Computed values

We ran DFT (r2SCAN) on LiScP2O7 (lithium scandium pyrophosphate) (P2_1) (remark: signs depend on the cell's orientation) and found that its piezoelectric strain coefficient (d34) is 1.2 pC/N and its piezoelectric strain coefficient (d36) is -1.1 pC/N.
When BaCd2 (Imma) is calculated with DFT (r2SCAN), the plasma energy is 2.8 eV, the root mean square Fermi speed is 0.41 ×10⁶ m/s, the states of both spins at Fermi level is 0.57 per eV per atom, the electron phonon coupling lambda is 0.51, the transport electron phonon coupling is 0.55 and the phonon energy below which half of the transport coupling lies is 6.7 meV.
We ran DFT (r2SCAN) on WN2 (tungsten dinitride) (Fd-3m) and found that its mean longitudinal polar phonon is 133 meV.
When chalcopyrite CdSnSb2 (at T = 300 K) is calculated with r2SCAN+rVV10, the cubic forces at classical thermal displacements percent of harmonic is 20, the four phonon percent of heat carrying phonons scattering is 23 and the tunnelling percent of conductivity is 2.
We ran r2SCAN+rVV10 and r2SCAN on SiNF (Pmn2_1) and found that its largest longitudinal e is 0.25 C/m², its largest longitudinal d is 1.1 pC/N, its largest shear d is 2.9 pC/N, its size of hydrostatic d is 1.4 pC/N, its largest longitudinal g is 19.4 mV m/N and its largest thickness coupling k2 is 0.4 %.
When ordered In0.5Ga0.5N (Pmc2_1) is calculated with DFT (r2SCAN), the largest longitudinal e is 1.01 C/m², the largest longitudinal d is 4.9 pC/N, the largest shear d is 7.2 pC/N, the size of hydrostatic d is 0.1 pC/N, the largest longitudinal g is 41.9 mV m/N and the largest thickness coupling k2 is 2.9 %.
When Sc2TiO5 (Cmcm) (at 300 K) is calculated with DFT (r2SCAN), the lattice thermal conductivity is 9.0 W/(m K), the isotopically pure lattice thermal conductivity is 9.0 W/(m K), the lattice thermal conductivity in 100 nm grains is 6.0 W/(m K), the lattice thermal diffusivity is 3.6 mm²/s, the isochoric heat capacity is 2.48 MJ/(m³ K) and the heat capacity weighted anharmonic linewidth percent of frequency is 2.5.
When Ag2CdSiTe3Se (Cm) is calculated with r2SCAN+rVV10, the vibrational free energy (50 K) is 22 meV/atom, the vibrational free energy (100 K) is 14 meV/atom, the vibrational free energy (200 K) is -16 meV/atom, the vibrational free energy (298 K) is -56 meV/atom, the vibrational free energy (600 K) is -225 meV/atom and the vibrational free energy (1000 K) is -508 meV/atom.
We ran DFT (r2SCAN) on ZrOSe (P2_13) and found that its electron Frohlich coupling is 1.09, its electron polaron binding is 56 meV, its electron polaron mass is 1.1 m_e, its hole Frohlich coupling is 1.04, its hole polaron binding is 53 meV and its hole polaron mass is 1.2 m_e.
When DyCuW2O8 (P-1) is calculated with r2SCAN with spin–orbit coupling (remark: The undoped crystal's own electrons and holes change the coefficient by 10 μV/K or more up to 10¹⁸ per cm³ at 900 K, and the second set's often at heavier doping and lower temperature too. Those values hang on the gap, and on giving electrons and holes the same relaxation time. r2SCAN usually makes a gap too narrow. In the DFT code and without spin-orbit coupling, HSE06 gives these bands a gap of 2.37 eV), the undoped carriers of each sign (600 K) is 2.1e+15 per cm³ and the undoped carriers of each sign (900 K) is 2.7e+17 per cm³.
Experimentally, GeO2 (P3221) has a refractive index of 1.695 (single crystal, at 589 nm, in the basal plane, polarizing microscope). Experimentally, GeO2 (α-quartz type, P3121) has a refractive index of 1.735 (along c). When GeO2 (germania) (I-4m2) is calculated with DFT (r2SCAN), the refractive indices for light polarised (across c) is 1.581 and the refractive indices for light polarised (along c) is 1.578.
When RbSb(SO4)F2 (Pna2_1) is calculated with DFT (r2SCAN), the highest phonon frequency is 1252 cm-1, the highest longitudinal phonon frequency at gamma is 1252 cm-1, the mean phonon frequency is 375 cm-1, the Debye temperature of the mean phonon frequency is 718 K, the widest phonon gap is 289 cm-1 and the zero point energy is 69.7 meV/atom.
We ran DFT (PBEsol) on Pt6Si5 (P2_1/m) and found that its plasma energy is 3.0 eV, its root mean square Fermi speed is 0.65 ×10⁶ m/s, its coupling weighted logarithmic mean phonon energy is 9.5 meV, its coupling weighted root mean square phonon energy is 18 meV, its lambda times mean square phonon energy is 100 meV² and its phonon energy below which half of lambda lies is 8.4 meV.
We ran DFT (r2SCAN) on ordered TiGe0.5Si1.5 (C222_1) and found that its phonon energy below which half of the resistivity at 77 K lies is 23 meV.
When TeSe2 (R-3m) is calculated with HSE06 with spin–orbit coupling, the undoped conductivity over relaxation time (300 K) is 0.015 ×10¹⁸ per Ω m s, the undoped conductivity over relaxation time (600 K) is 0.49 ×10¹⁸ per Ω m s and the undoped conductivity over relaxation time (900 K) is 1.9 ×10¹⁸ per Ω m s.
We ran r2SCAN+rVV10 on BaP4Te2 (Pnma) (at 600 K) and found that its cubic forces at classical thermal displacements percent of harmonic is 24, its four phonon percent of heat carrying phonons scattering is 20 and its tunnelling percent of conductivity is 15.
We ran DFT (r2SCAN) on MgHfO3 (magnesium hafnate) (R3c) (remark: signs depend on the cell's orientation) and found that its electrons' part of the Pockels coefficient (r33) is 1.57 pm/V, its electrons' part of the Pockels coefficient (r22) is -0.42 pm/V, its electrons' part of the Pockels coefficient (r51) is -0.18 pm/V and its electrons' part of the Pockels coefficient (r13) is -0.18 pm/V.
We ran r2SCAN+U on SrMoSbO6 (P-31c) (at 300 K) and found that its frequency below which heat is carried (50%) is 57 cm-1 and its frequency below which heat is carried (90%) is 169 cm-1.
We ran DFT (r2SCAN) on delafossite PrCuO2 and found that its band edge's slope at 300 K (valence edge at a fixed lattice) is 0.27 meV/K, its band edge's zero point shift (valence edge at a fixed lattice) is 158 meV and its band edge's shift at 300 K (valence edge at a fixed lattice) is 200 meV.
When Sr6YMn(BO3)6 (P-1) is calculated with r2SCAN+U, the mean on site force constant (Sr) is 115 N/m, the mean on site force constant (Y) is 237 N/m, the mean on site force constant (Mn) is 320 N/m, the mean on site force constant (B) is 614 N/m and the mean on site force constant (O) is 299 N/m.
We ran r2SCAN with spin–orbit coupling on hole-type charge carriers in AgC5O3NH4S (C2) (remark: The holes are so heavy that they may hop rather than move in bands, which the calculation assumes) and found that its Seebeck coefficient at 600 K (doping 1e+18 per cm³) is 769 μV/K, its Seebeck coefficient at 600 K (doping 1e+19 per cm³) is 570 μV/K, its Seebeck coefficient at 600 K (doping 1e+20 per cm³) is 372 μV/K and its Seebeck coefficient at 600 K (doping 1e+21 per cm³) is 172 μV/K.
When AgZnAlF6 (P-31c) is calculated with DFT (r2SCAN), the rms displacement at 298 K (Ag, c) is 0.111 Å, the rms displacement at 298 K (Ag, perpendicular to c) is 0.136 Å, the rms displacement at 298 K (Zn, c) is 0.147 Å, the rms displacement at 298 K (Zn, perpendicular to c) is 0.100 Å, the rms displacement at 298 K (Al, c) is 0.125 Å and the rms displacement at 298 K (Al, perpendicular to c) is 0.097 Å.
When Ca3Ge2As4 (P2_1/c) is calculated with r2SCAN with spin–orbit coupling (remark: The undoped crystal's own electrons and holes change the coefficient by 10 μV/K or more up to 10¹⁸ per cm³ at 900 K, and the second set's often at heavier doping and lower temperature too. Those values hang on the gap, and on giving electrons and holes the same relaxation time. r2SCAN usually makes a gap too narrow. In the DFT code and without spin-orbit coupling, HSE06 gives these bands a gap of 1.22 eV), the undoped Seebeck coefficient (600 K) is -102 μV/K and the undoped Seebeck coefficient (900 K) is -140 μV/K.
When Sr3Ga2P4 (Pnnm) is calculated with r2SCAN with spin–orbit coupling (remark: The undoped crystal's own electrons and holes change the coefficient by 10 μV/K or more up to 10¹⁹ per cm³ at 900 K, and the second set's often at heavier doping and lower temperature too. Those values hang on the gap, and on giving electrons and holes the same relaxation time. r2SCAN usually makes a gap too narrow. HSE06 gives these bands a gap of 1.20 eV), the undoped Seebeck coefficient (600 K) is -159 μV/K and the undoped Seebeck coefficient (900 K) is -152 μV/K.